[DFT-r2SCAN] Ni3LiO4 (space group No. 221): largest local moment = 1.43 μ_B, saturation magnetization = 0.00 T, absolute spin polarisation at the Fermi level = 0.0 %, ferromagnetic stabilization energy relative to the lowest competing magnetic order = -25 meV per magnetic atom
[DFT-r2SCAN] CuZr (space group No. 129): formation energy per atom = -0.12 eV atom⁻¹
[DFT-HSE06] ZnCs3Cl5 (space group No. 140): computed VBM–CBM gap = 5.79 eV
[r2SCAN+rVV10] TiKCl3 (space group No. 62): ρ = 2.59 g/cc, ΔE vs. competing phases = -4 meV per atom, E_coh per atom = 4.01 eV atom⁻¹
[r2SCAN+U] Fe2Cs3O5 (space group No. 5): magnetic moment per atom = 0.00 μB per atom
[r2SCAN+rVV10] RbFeTe2 (space group Cccm): largest local moment = 3.35 μ_B, saturation magnetization = 0.00 T, ferromagnetic stabilization energy relative to the lowest competing magnetic order = -355.8 meV per magnetic atom
[r2SCAN+U] CrVO4 (chromium orthovanadate) (space group No. 62): largest local moment = 2.37 μ_B, saturation magnetization = 0.00 T, ferromagnetic stabilization energy relative to the lowest competing magnetic order = -2 meV per magnetic atom [experimental value: CrVO4 (Cmcm): ordered moment 2.1 μB (powder, for Cr, 4.2 K, low-resolution neutron diffraction)]
[DFT-PBE] PbK4O4 (space group No. 2): computed direct band gap = 1.75 eV
[DFT-r2SCAN] TaAgLi2O4 (space group No. 13): ρ = 7.04 g/cc, ΔE vs. competing phases = 107 meV per atom, E_coh per atom = 5.36 eV atom⁻¹
[DFT-r2SCAN] Sr2NiIrO6 (space group P4/m): average volume per atom = 11.9 A^3/atom
[PBEsol, harmonic] MnGeN2 (manganese germanium nitride) (space group No. 115): lowest Γ-point optical phonon frequency (PBEsol, negative if imaginary) = 172 cm^-1, ω_max(Γ) (PBEsol, no NAC) = 654 cm^-1, lowest phonon frequency at cell-doubling q-points (PBEsol, negative if imaginary) = 43 cm^-1, largest imaginary phonon frequency from PBEsol (shown as negative, 0 if none) = 0 cm^-1, ω_max (PBEsol phonons) = 714 cm^-1, PBEsol mean phonon frequency ⟨ω⟩ = 396 cm^-1
[DFT-r2SCAN] Gd2MnFe3 (space group R-3m): ρ = 8.54 g/cc, ΔE vs. competing phases = 55 meV per atom, E_coh per atom = 4.17 eV atom⁻¹, density of states at the Fermi energy = 1.14 per eV per atom
[the learned potential PET-MAD, at its own relaxed structure and not DFT's] Be4Pt2KSe2 (space group No. 123): volume after relaxation with a machine-learning potential only = 16.43 A^3/atom, energy of formation from structural optimisation using only a machine-learning force field = -0.675 eV atom⁻¹, energy above the hull after geometry optimization with a machine-learning force field alone = 254 meV per atom
[r2SCAN+rVV10] HgLi2Cl4 (space group No. 82): magnetic moment per atom = 0.00 μB per atom
[DFT-r2SCAN] HgF (mercury(I) fluoride) (space group No. 139): ρ = 9.87 g/cc, E_coh per atom = 2.03 eV atom⁻¹ [experimental value: density 8.73 g/cm³ (288 K)]
[r2SCAN+U] FeSO4 (space group I-4): average volume per atom = 15.9 A^3/atom [experimental value: FeSO4 (Pnma): volume 11.81 Å³/atom (293 K, diffraction)]